[rVV10] TiWCP (R3m), (11-20) surface, 9.4 Å film: N(E) within ~0.2 eV of E_F = 0.646 states/eV per atom
[PET-OMat-S (machine-learned potential)] Ge3N4 (No. 159), neutral N vacancy defect (site 4 of 4), supercell of 28 atoms, under nitrogen-rich conditions: energy of formation = 2.4 eV
[r²SCAN] Mn2FeCo2Ni7 (No. 6): mean atomic volume = 11 Å³/atom
[r²SCAN] Ge2N2O (Cmc21): mean atomic volume = 14 Å³/atom; vs measured: volume = 13.68 Å³/atom (diffraction)
[r²SCAN] Ni: mean atomic volume = 11 Å³/atom; vs measured: volume = 10.94 Å³/atom (293 K, diffraction)
[PBEsol] WGeSi (No. 72): heat of formation = -0.2 eV per atom
[r²SCAN] Ti2NbCN2 (P3m1), neutral C vacancy, 24-atom cell: N(E) within ~0.4 eV of E_F = 0.422 states/eV per atom
[r²SCAN] Sr8Pt3Au5As8 (No. 38) (remark: doubtful: it includes the strain energy of another functional's geometry): heat of formation = -1.1 eV per atom
[r²SCAN] LiAg2Al (No. 225) (remark: doubtful): N(E) within ~0.4 eV of E_F = 0.279 states/eV per atom
[PET-OMAD-S (machine-learned potential)] Ti2HfCN2 (No. 44), (010) facet, t_film = 8.7 Å: γ_surf = 1.6 J/m^2
[AM05] NiAs-type MgTe (P63/mmc), (10-10) surface, 14.7 Å film: γ_surf = 0.5 J/m^2
[PBE] HfZr7N8 (C2/m), C substituting for N (site 3 of 3), 12.5% C: N(E) within ~0.4 eV of E_F = 0.305 states/eV per atom